DFT results

Compound	Symmetry	measured	Functional	Remark	Result
AgGaO7P2	P21/c	-	DFT-r2SCAN	-	gap slope with pressure 0.1 meV/GPa; computed gap slope with log volume -0.01 eV; computed least direct gap slope with log volume -0.01 eV; hydrostatic bulk modulus 69.5 GPa
Al2CuF2O7Si2	Pnma	-	DFT-r2SCAN	-	gap slope with pressure 6.8 meV/GPa; computed gap slope with log volume -0.93 eV; computed least direct gap slope with log volume -0.98 eV; log moment slope with log volume 0.00; hydrostatic bulk modulus 137 GPa
La2Ti2O5Se2	C2/m	-	DFT-r2SCAN	-	gap slope with pressure -73.3 meV/GPa; computed gap slope with log volume 5.65 eV; computed least direct gap slope with log volume 5.66 eV; hydrostatic bulk modulus 77.1 GPa
Ca2SnO4 (dicalcium stannate)	P42/ncm	Ca2SnO4 (orthorhombic Pb2PtO4-type, Pbam): bulk modulus 125 GPa (300 K, high-pressure synchrotron powder XRD)	DFT-r2SCAN	-	gap slope with pressure 61.6 meV/GPa; computed gap slope with log volume -8.16 eV; computed least direct gap slope with log volume -7.01 eV; hydrostatic bulk modulus 132 GPa
C8H8CdN6S2	P21/c	-	r2SCAN+rVV10	-	gap slope with pressure -110 meV/GPa; computed gap slope with log volume 1.74 eV; computed least direct gap slope with log volume 1.66 eV; hydrostatic bulk modulus 15.7 GPa
C14H28Eu2N4O24	P-1	-	r2SCAN+rVV10	-	gap slope with pressure 92.6 meV/GPa; computed gap slope with log volume -2.17 eV; computed least direct gap slope with log volume -2.18 eV; log moment slope with log volume 0.05; hydrostatic bulk modulus 23.5 GPa
CuInSe4Sn	I-4	-	r2SCAN+rVV10	-	gap slope with pressure -19.7 meV/GPa; computed gap slope with log volume 0.72 eV; computed least direct gap slope with log volume 0.72 eV; hydrostatic bulk modulus 36.6 GPa
BaFe2O5Y	P4/mmm	-	r2SCAN+U	-	gap slope with pressure 28.8 meV/GPa; computed gap slope with log volume -4.08 eV; computed least direct gap slope with log volume -4.61 eV; log moment slope with log volume 0.07; hydrostatic bulk modulus 142 GPa
monoclinic aluminum orthoniobate	-	-	DFT-r2SCAN	-	gap slope with pressure -0.3 meV/GPa; computed gap slope with log volume 0.05 eV; computed least direct gap slope with log volume -1.10 eV; hydrostatic bulk modulus 179 GPa
PbTeO4	C2/c	-	DFT-r2SCAN	-	gap slope with pressure 28.5 meV/GPa; computed gap slope with log volume -2.67 eV; computed least direct gap slope with log volume -3.01 eV; hydrostatic bulk modulus 93.8 GPa
spinel mercury chromite	-	-	r2SCAN+U	-	gap slope with pressure 6.0 meV/GPa; computed gap slope with log volume -1.08 eV; computed least direct gap slope with log volume -2.85 eV; log moment slope with log volume 0.23; hydrostatic bulk modulus 180 GPa
AcNiO6Ru	P312	-	r2SCAN+U	-	gap slope with pressure 2.5 meV/GPa; computed gap slope with log volume -0.37 eV; computed least direct gap slope with log volume -0.39 eV; log moment slope with log volume 0.15; hydrostatic bulk modulus 148 GPa
FK3O4Se	I4/mcm	-	DFT-r2SCAN	-	gap slope with pressure 75.2 meV/GPa; computed gap slope with log volume -2.39 eV; computed least direct gap slope with log volume -2.61 eV; hydrostatic bulk modulus 31.8 GPa
Cl6Rb3Sc	Fm-3m	-	r2SCAN+rVV10	-	gap slope with pressure 54.4 meV/GPa; computed gap slope with log volume -1.14 eV; computed least direct gap slope with log volume -1.16 eV; hydrostatic bulk modulus 21.0 GPa
Zn3(AsO4)2 (trizinc diarsenate)	P21/c	-	DFT-r2SCAN	-	gap slope with pressure 20.8 meV/GPa; computed gap slope with log volume -1.38 eV; computed least direct gap slope with log volume -2.00 eV; hydrostatic bulk modulus 66.1 GPa
S2SeSiTl2	P-1	-	r2SCAN+rVV10	-	gap slope with pressure -146 meV/GPa; computed gap slope with log volume 3.10 eV; computed least direct gap slope with log volume 3.58 eV; hydrostatic bulk modulus 21.2 GPa
CaCrF5	Immm	-	r2SCAN+U	-	gap slope with pressure 16.8 meV/GPa; computed gap slope with log volume -1.38 eV; computed least direct gap slope with log volume -1.40 eV; log moment slope with log volume 0.05; hydrostatic bulk modulus 82.3 GPa
C22H44N2O4	P-1	-	r2SCAN+rVV10	-	gap slope with pressure 228 meV/GPa; computed gap slope with log volume -2.75 eV; computed least direct gap slope with log volume -2.75 eV; hydrostatic bulk modulus 12.1 GPa
Ga3Ru	P42/mnm	-	DFT-r2SCAN	-	gap slope with pressure -11.5 meV/GPa; computed gap slope with log volume 1.40 eV; computed least direct gap slope with log volume -0.49 eV; hydrostatic bulk modulus 121 GPa
trigonal Se	P3121	pressure slope of the gap -200 meV/GPa, bulk modulus 9.1 GPa (hexagonal, 298 K)	r2SCAN+rVV10	-	gap slope with pressure -197 meV/GPa; computed gap slope with log volume 3.00 eV; computed least direct gap slope with log volume 3.67 eV; hydrostatic bulk modulus 15.3 GPa
Br10Pr6Ru	P-1	-	r2SCAN+rVV10	4f levels left out; 4f moments left out	gap slope with pressure -49.7 meV/GPa; computed gap slope with log volume 0.87 eV; computed least direct gap slope with log volume 0.78 eV; log moment slope with log volume 0.20; hydrostatic bulk modulus 17.5 GPa
Bi4Te7V	P-3m1	-	r2SCAN+rVV10	-	gap slope with pressure 35.5 meV/GPa; computed gap slope with log volume -1.04 eV; computed least direct gap slope with log volume -0.01 eV; log moment slope with log volume 0.03; hydrostatic bulk modulus 29.3 GPa
AgPdIO6	P-31c	-	DFT-r2SCAN	-	gap slope with pressure -53.1 meV/GPa; computed gap slope with log volume 3.88 eV; computed least direct gap slope with log volume 3.03 eV; hydrostatic bulk modulus 73.1 GPa
C7H9BrClNO4	P-1	-	r2SCAN+rVV10	-	gap slope with pressure -54.4 meV/GPa; computed gap slope with log volume 0.66 eV; computed least direct gap slope with log volume 0.48 eV; hydrostatic bulk modulus 12.1 GPa
BaO3Sn2	C2/c	-	DFT-r2SCAN	-	gap slope with pressure -35.3 meV/GPa; computed gap slope with log volume 1.49 eV; computed least direct gap slope with log volume 1.67 eV; hydrostatic bulk modulus 42.4 GPa
O3Sn2Sr	Pcca	-	r2SCAN+rVV10	-	gap slope with pressure -282 meV/GPa; computed gap slope with log volume 4.30 eV; computed least direct gap slope with log volume 4.79 eV; hydrostatic bulk modulus 15.2 GPa
MnNbO3	P-1	-	r2SCAN+U	-	gap slope with pressure -9.9 meV/GPa; computed gap slope with log volume 1.57 eV; computed least direct gap slope with log volume 1.74 eV; log moment slope with log volume 0.11; hydrostatic bulk modulus 159 GPa
SnSr4Te5	I4	-	r2SCAN+rVV10	-	gap slope with pressure -111 meV/GPa; computed gap slope with log volume 3.97 eV; computed least direct gap slope with log volume 3.83 eV; hydrostatic bulk modulus 35.8 GPa
SrCuScS3	Cmcm	-	DFT-r2SCAN	-	gap slope with pressure -11.4 meV/GPa; computed gap slope with log volume 0.75 eV; computed least direct gap slope with log volume -0.10 eV; hydrostatic bulk modulus 66.3 GPa
BaCaMgP2	Cmc21	-	r2SCAN+rVV10	-	gap slope with pressure -55.6 meV/GPa; computed gap slope with log volume 2.64 eV; computed least direct gap slope with log volume 2.56 eV; hydrostatic bulk modulus 47.6 GPa
MnO8Se2Zn	I-4m2	-	r2SCAN+U	-	gap slope with pressure -57.8 meV/GPa; computed gap slope with log volume 4.86 eV; computed least direct gap slope with log volume 5.01 eV; log moment slope with log volume 0.05; hydrostatic bulk modulus 83.9 GPa
CsMnO12P4	P21	-	r2SCAN+U	-	gap slope with pressure 0.4 meV/GPa; computed gap slope with log volume -0.01 eV; computed least direct gap slope with log volume 0.00 eV; log moment slope with log volume 0.06; hydrostatic bulk modulus 34.4 GPa